Simulation summary

Compound & Space group & System & experiment & Functional & Result \\
\hline
4H-SiC & P63mc & +2.25% biaxial strain in the (0001) plane & unstrained SiC (4-layer polytype, P63mc): electronic permittivity 6.78 (along c, fit to measured refractive indices) & DFT-PBE & orientationally averaged electronic relative permittivity εr,∞ 7.140 \\
VW₃Ge₂Si₆ & Cm, #8 & (100) plane strained biaxially by +2% & - & DFT-PBEsol & calculated bandgap 0.0 eV \\
ZrSnSe₄ & - & atomically thin sheet, in-plane uniaxial ε = +1%, ⊥ shortest lattice translation & - & DFT-PBEsol & unit-cell parameter a 3.700 Å; length of lattice vector b 6.766 Å; average nearest-neighbour interatomic distance 2.684 Å; vertical distance between the top and bottom atoms 3.186 Å; shortest center-to-vertex distance in the Zr coordination polyhedron 2.674 Å; longest center-to-vertex distance in the Zr coordination polyhedron 2.723 Å \\
ordered In₀.₇₅Ga₀.₁₂₅Al₀.₁₂₅N & Pm, #6 & (001) plane strained biaxially by -1.5% & - & DFT-PBE & longest center-to-vertex distance in the Al coordination polyhedron 2.027 Å; out-of-plane strain normal to (001) 0.969 % \\